Calculated properties

According to r²SCAN+rVV10, ordered Hf0.5Zr1.5BiSb (space group No. 156) has a cell volume per atom of 25 Å3/atom.

According to r²SCAN, SrCuAlSi2 (space group I-4m2) has a cell volume per atom of 18 Å3/atom.

At the r²SCAN+rVV10 level, LaSbS (space group No. 129) shows a cell volume per atom of 26 Å3/atom.

According to r²SCAN, Hf3RuPd2 (space group No. 123) has a cell volume per atom of 18 Å3/atom.

According to r²SCAN, Zr3Fe8Ga (space group P3m1) has a cell volume per atom of 14 Å3/atom.

At the r²SCAN level, Rb8Tl11 (space group No. 167) shows a cell volume per atom of 44 Å3/atom.

When ZrIr3 (Pm-3m) is measured, the volume is 15.33 Å³/atom (diffraction). At the r²SCAN level, L12 ZrIr3 shows a cell volume per atom of 15 Å3/atom.

At the r²SCAN level, La8RhAu5 (space group No. 82) shows a cell volume per atom of 29 Å3/atom.

According to r²SCAN+rVV10, Tl4InI5 (space group No. 87) has a cell volume per atom of 42 Å3/atom.

According to r²SCAN+rVV10, ordered La3SbTe0.5S1.5 (space group No. 12) has a cell volume per atom of 30 Å3/atom.

According to r²SCAN, ThRh2Si2 (space group No. 139) has a cell volume per atom of 17 Å3/atom.

At the r²SCAN level, Ca2Pd4GeSb3 (space group No. 115) shows a cell volume per atom of 22 Å3/atom.